DFT results

Compound	Space group	System	Functional	Result	experiment
CdCl2-type NiCl₂	-	at 4.5 GPa	PBE+D3(BJ)	cell parameter a 3.378 Å; unit-cell parameter c 15.93 Å; mass per unit volume 4.102 g/cc; mean nearest-neighbour distance 2.348 Å; min. Cl–1NN distance 2.348 Å; distance from Cl to its farthest first-shell neighbor 2.348 Å	NiCl2 (R-3m) at ambient pressure: a = 3.478, c = 17.41 Å; NiCl2 (hexagonal, R-3m) at ambient pressure: density 3.51 g/cm³
Si2GeC	P3m1	-	LDA	cell parameter a 3.397 Å; unit-cell parameter c 5.880 Å; mass per unit volume 3.979 g/cc; mean nearest-neighbour distance 2.019 Å	-
LiPbCoF₆	P321	-	PBE+U	cell parameter a 9.105 Å; unit-cell parameter c 5.303 Å	-
EuLa4Zn2Bi	I4/mcm	-	PBE+U	cell parameter a 8.641 Å; unit-cell parameter c 13.56 Å	-
In₅AlN₆	P3m1	-	PBE	cell parameter a 3.504 Å; unit-cell parameter c 17.11 Å; mass per unit volume 6.254 g/cc; mean nearest-neighbour distance 2.107 Å	-
Cs2AgGaCl6	P4/mmm	at 1 GPa	PBEsol	cell parameter a 5.015 Å; unit-cell parameter c 10.22 Å; mass per unit volume 4.240 g/cc; mean nearest-neighbour distance 2.640 Å; min. Ag–1NN distance 2.508 Å; distance from Ag to its farthest first-shell neighbor 2.508 Å	-
Zr₂S₃Te	P3m1	-3% biaxial strain in the (0001) plane	PBE+D3(BJ)	cell parameter a 3.487 Å; unit-cell parameter c 12.69 Å; mass per unit volume 5.051 g/cc; mean nearest-neighbour distance 2.605 Å; min. S–1NN distance 2.500 Å; distance from S to its farthest first-shell neighbor 2.569 Å	-
PdAg2ZnAl4	Amm2	-	PBEsol	cell parameter a 8.207 Å; b-axis length 2.956 Å; unit-cell parameter c 10.32 Å; mass per unit volume 6.572 g/cc; mean nearest-neighbour distance 2.631 Å; min. Ag–1NN distance 2.778 Å	-
CdAlS₂Cl	P2/m	at 3 GPa	r2SCAN	cell parameter a 4.186 Å; b-axis length 3.416 Å; unit-cell parameter c 7.693 Å; mass per unit volume 3.676 g/cc; mean nearest-neighbour distance 2.418 Å; min. S–1NN distance 2.295 Å	-
Pb₂Bi₂Te₅	P3̄m1	-	rev-vdW-DF2	cell parameter a 4.487 Å; unit-cell parameter c 18.20 Å; mass per unit volume 7.694 g/cc; mean nearest-neighbour distance 3.096 Å	a = 4.46, c = 17.5 Å (hexagonal); Pb2Bi2Te5 (Pb2Bi2Se5 type, P-3m1): density 8.1 g/cm³ (film, from lattice parameters, electron diffraction)
LuTaO₄	P2/c	-	PBE	cell parameter a 5.034 Å; b-axis length 5.772 Å; unit-cell parameter c 5.262 Å; mass per unit volume 9.139 g/cc; mean nearest-neighbour distance 1.982 Å	a = 5.237, b = 5.424, c = 5.058 Å (M'-type fergusonite, P2/a, ceramic, P2/a setting, powder XRD, on the paper's own axes); LuTaO4 (phase not stated): density 9.75 g/cm³
NaLiAl₂O₄	Pc	-2% biaxial strain in the (100) plane	PBE	cell parameter a 5.150 Å; b-axis length 6.672 Å; unit-cell parameter c 5.297 Å; mass per unit volume 2.698 g/cc; mean nearest-neighbour distance 1.852 Å; min. Al–1NN distance 1.745 Å	-
W3VS8	P-6m2	-	PBE+D3(BJ)	cell parameter a 3.152 Å; unit-cell parameter c 23.96 Å; mass per unit volume 6.920 g/cc; mean nearest-neighbour distance 2.392 Å	-
Ge₂Sn₂SeTe₃	P4/mmm	-	PBE	cell parameter a 4.335 Å; unit-cell parameter c 12.32 Å; mass per unit volume 6.056 g/cc; mean nearest-neighbour distance 3.030 Å	-
Zr₃Ge₃N₈	C2	-0.5% biaxial strain in the (100) plane	r2SCAN	cell parameter a 9.658 Å; b-axis length 7.519 Å; unit-cell parameter c 6.758 Å; mass per unit volume 5.620 g/cc; mean nearest-neighbour distance 1.888 Å; min. Zr–1NN distance 2.019 Å	-
FeCoNi₂B₂	Fmm2	-2.4% uniaxial strain along [010]	PBEsol	cell parameter a 4.201 Å; b-axis length 6.869 Å; unit-cell parameter c 7.013 Å; mass per unit volume 8.331 g/cc; mean nearest-neighbour distance 2.103 Å; min. Co–1NN distance 2.095 Å	-